1. dicesium manganese tetrachloride (I4/mmm, tetragonal): r2SCAN+U+rVV10 formation energy -2.07 eV per atom [observed: Cs2MnCl4 (phase not stated): formation enthalpy -333.8 kcal/mol (298 K, solution calorimetry)]
2. Ba₂InSbSe₅ (Cmc2₁, orthorhombic): r2SCANh formation energy -1.43 eV per atom
3. Sc₇In₈AlSe₁₆ (C2/m, monoclinic): HSEsol formation energy -1.25 eV per atom
4. La11LuY12O24(O2)12 (Cm): DFT-r2SCAN formation energy -3.16 eV per atom
5. Na₁₂Co₄(TeO₄)(CO₃)₄(PO₄)₃ (P1, triclinic): r2SCAN+U formation energy -1.98 eV per atom
6. TiFe₆Ge₆ (P6/mmm, hexagonal): DFT-r2SCAN formation energy -0.15 eV per atom
7. hafnium monoboride (Cmcm, orthorhombic): DFT-r2SCAN formation energy -0.78 eV per atom [observed: HfB (phase not stated): formation enthalpy -47 kcal/mol (298 K)]
8. CdSb₂ (I4₁22, tetragonal): r2SCAN+rVV10 formation energy -0.04 eV per atom
9. Hf₃InC (Pm3̄m, cubic), spin-paired calculation: DFT-r2SCAN formation energy -0.55 eV per atom
10. hafnium nitride iodide (R3̄m, rhombohedral): r2SCAN+rVV10 formation energy -1.64 eV per atom
11. triiron aluminide (Fm3̄m, cubic): DFT-r2SCAN formation energy -0.14 eV per atom [observed: formation enthalpy -78 kJ/mol (assessed experimental data)]
12. SrIn₂Se₄ (Fddd, orthorhombic): r2SCAN+rVV10 formation energy -1.21 eV per atom
13. PrEu₂ (I4/mmm, tetragonal): DFT-r2SCAN formation energy 0.01 eV per atom
14. ScNbNi6 (Pmm2): DFT-r2SCAN formation energy -0.31 eV per atom
15. BaAg₂F₄ (Pnma, orthorhombic): DFT-r2SCAN formation energy -2.38 eV per atom
16. Ge₃Sb₂O₉ (P6₃/m, hexagonal): DFT-HSE06 formation energy -1.55 eV per atom
17. Y₃RuCu₂ (P4/mmm, tetragonal): DFT-r2SCAN formation energy -0.29 eV per atom
18. Sc6Co2Al (Immm): DFT-r2SCAN formation energy -0.25 eV per atom
19. Ca₃Ga₂O₆ (I4/mmm, tetragonal): DFT-PBEsol formation energy -2.51 eV per atom
20. Cd₂SnAs₄ (Pnma, orthorhombic): DFT-r2SCAN formation energy -0.16 eV per atom
21. CaTa₃S₆ (P6₃/mcm, hexagonal): DFT-r2SCAN formation energy -1.54 eV per atom
22. BaSnSi₃O₉ (P6̄c2, hexagonal): DFT-HSE06 formation energy -2.76 eV per atom
23. MgHf₂ (I4/mmm, tetragonal): DFT-r2SCAN formation energy 0.01 eV per atom
24. Ga₄V₂O₉ (C2/m, monoclinic): r2SCAN+U formation energy -2.29 eV per atom
25. MoGeSi (P4/nmm): DFT-r2SCAN formation energy -0.31 eV per atom
26. InAsTe3 (P21/m): DFT-HSE06 formation energy -0.14 eV per atom
27. Ra3SiO5 (I4/mcm): DFT-r2SCAN formation energy -3.02 eV per atom
28. Tl₂Te₅ (C2/m, monoclinic): r2SCAN+rVV10 formation energy -0.15 eV per atom
29. In₂AlAs₃ (I4̄m2, tetragonal): r2SCAN+rVV10 formation energy -0.43 eV per atom
30. Nd₂MnN₃ (Immm, orthorhombic): DFT-r2SCAN formation energy -1.29 eV per atom
31. Mg16Ga8AsP7N32 (Cm): r2SCANh formation energy -0.95 eV per atom
32. Ba₂NbN₃ (C2/c, monoclinic): DFT-r2SCAN formation energy -1.26 eV per atom